Within PET-MAD-S 1.6 (machine-learned potential), In3GaO6 (space group R3) (+2.4% biaxial strain in the (11-20) plane, other dimensions held) is found to have a total energy per atom referenced to zero strain of 15.63 meV atom⁻¹ and an average in-plane normal stress (+ tensile, − compressive) of 8.388 GPa.
211 MAX phase Nb2AlC (biaxially strained by -1% in the (11-20) plane) was studied in DFT (PBEsol), where its V/N equals 14.1 Å^3/atom.
Within DFT (PBE), ordered W0.5Mo0.5 (space group Cmme, #67) (biaxially strained by -0.75% in the (001) plane) is found to have a V/N of 15.9 Å^3/atom.
Within PET-OMat-S (machine-learned potential), HfWN2 (space group P3m1, #156) is found to have a lowest ω_opt(Γ) (< 0 if imaginary) of 101.0 cm-1.
Within DFT (LDA), MgGe2ZrO5 (space group P3m1, #156) (biaxially strained by +0.75% in the (0001) plane) is found to have a directionally averaged hole effective mass (harmonic mean) of 3.914 m0.
ordered PbS0.5Se0.5 (space group C2/m, #12) was studied in DFT (LDA) (remark: without LO-TO splitting), where its top zone-centre optical mode equals 207 cm-1.
Cu6SeS5 (space group Cm, #8) (biaxially strained by -2.4% in the (010) plane) was studied in rSCAN, where its density of states within about 0.4 eV of the Fermi energy equals 0.352 states/eV per atom.
GaInO3 (space group R32, #155) was studied in HSE06@PBE, where its calculated E_g (direct) equals 3.373 eV. As measured, GaInO3 (β-Ga2O3 type, C2/m) has a band gap of 3.3 eV (approximate).
NiAs-type NiSb (uniaxial [0001] strain of -2%) was studied in DFT (r2SCAN), where its density of states within about 0.2 eV of the Fermi energy equals 0.479 states/eV per atom, its average Fermi velocity equals 6.316 10⁵ m/s, its total energy per atom referenced to zero strain equals 3.555 meV atom⁻¹ and its axial stress under uniaxial loading (tensile positive) equals -3.006 GPa.
ordered Ge1.5Si1.5N4 (space group C2, #5) was studied in HSE06@PBE, where its calculated VBM–CBM gap equals 4.22 eV.
A 2D sheet of TiSnTaS6 (biaxial in-plane strain ε = +1.2%) was studied in DFT (r2SCAN), where its average nearest-neighbour interatomic distance equals 2.426 angstrom, its vertical distance between the top and bottom atoms equals 2.779 angstrom, its smallest first-neighbour distance of titanium equals 2.410 angstrom and its longest Ti–neighbour distance in the first coordination sphere equals 2.538 angstrom.
CuAlC2O6 (space group R-3, #148) (biaxially strained by +0.75% in the (0001) plane) was studied in DFT (PBEsol), where its unit cell dimension a equals 4.608 angstrom, its lattice parameter c equals 14.79 angstrom, its crystal density equals 3.855 g/cm^3, its average nearest-neighbour interatomic distance equals 1.449 angstrom, its smallest first-neighbour distance of copper equals 2.255 angstrom and its longest Cu–neighbour distance in the first coordination sphere equals 2.255 angstrom.
Within PET-OMAD-S (machine-learned potential), Pb3Ta2O8 (space group C2) is found to have a lowest ω_opt(Γ) (< 0 if imaginary) of 29.09 cm-1.
CdZnSeS (space group Pmm2) was studied in PBE0+D4, where its calculated E_g (direct) equals 2.549 eV. Experiment gives Cd0.5Zn0.5S0.5Se0.5 (wurtzite, P63mc) a band gap of 2.45 eV (film, 300 K, optical transmission).
Within DFT (PBEsol), ScB4P5 (space group R3m) is found to have a density of states within about 0.2 eV of the Fermi energy of 0.345 states/eV per atom.
Within DFT (PBE), ordered Si0.125Ge0.875 (space group P-43m, #215) is found to have a V/N of 23.4 Å^3/atom.
TaSbV2O10 (space group Pm, #6) was studied in DFT (LDA), where its directionally averaged hole effective mass (harmonic mean) equals 2.027 m0.
ScBa2NbO6 (space group P4/mmm, #123) (biaxially strained by -0.8% in the (001) plane) was studied in DFT (PBE), where its calculated E_g (direct) equals 0.663 eV.
Cs2ZrBr3I3 (space group R3m, #160) (biaxially strained by +3% in the (0001) plane) was studied in DFT (r2SCAN), where its ε_zz (z normal to the (0001) plane) equals -1.655 %.
WTiO4 (space group P21/c, #14) was studied in DFT (PBE), where its unit cell dimension a equals 5.616 angstrom, its unit-cell parameter b equals 4.799 angstrom, its lattice parameter c equals 5.632 angstrom, its crystal density equals 7.339 g/cm^3, its average nearest-neighbour interatomic distance equals 1.990 angstrom and its angle β between the conventional lattice vectors a and c equals 118.2 deg.
Co2Ni2Cu (space group R3m, #160) (biaxially strained by +1.5% in the (0001) plane) was studied in DFT (LDA), where its V/N equals 10.4 Å^3/atom.
Within DFT (PBE), Zn5Sn (space group R32) is found to have a ΔH_f of 0.09 eV atom⁻¹.
Within DFT (PBEsol), HfSnS3Se (space group P3m1, #156) is found to have a directionally averaged hole effective mass (harmonic mean) of 0.301 m0.
TaWC2 (space group P-3m1, #164) was studied in DFT (r2SCAN) (remark: without LO-TO splitting), where its top zone-centre optical mode equals 658 cm-1.
Sr4VRe2O12 (space group R-3, #148) was studied in PBE+U, where its ΔH_f equals -2.77 eV atom⁻¹.
Within DFT (PBEsol), IrAg3N (space group Pm-3m, #221) is found to have a V/N of 14.4 Å^3/atom.
Within r2SCAN+D3(BJ)-ATM, trigonal Te is found to have a calculated VBM–CBM gap of 0.42 eV. Experiment gives it a band gap of 0.34 eV (300 K).
n = 3 Ruddlesden–Popper Sr4Ti3O10 (uniaxial [100] strain of -0.8%) was studied in DFT (PBEsol), where its calculated E_g (direct) equals 2.147 eV.
ordered In0.5Al0.5As0.5Sb0.5 (space group R3m, #160) was studied in DFT (PBE), where its V/N equals 29.6 Å^3/atom.
Within PBE+rVV10L+U, WMoO6 (space group Pmm2) (+0.75% uniaxial strain along [001]) (remark: doubtful) is found to have a CBM effective mass of 0.26 m0.
Within DFT (PBEsol), TaNbO4 (space group Cmmm) is found to have a V/N of 11.7 Å^3/atom.
ordered WS1.25Se0.75 (space group P3m1, #156) (biaxially strained by -2% in the (0001) plane) was studied in AM05, where its directionally averaged hole effective mass (harmonic mean) equals 1.064 m0.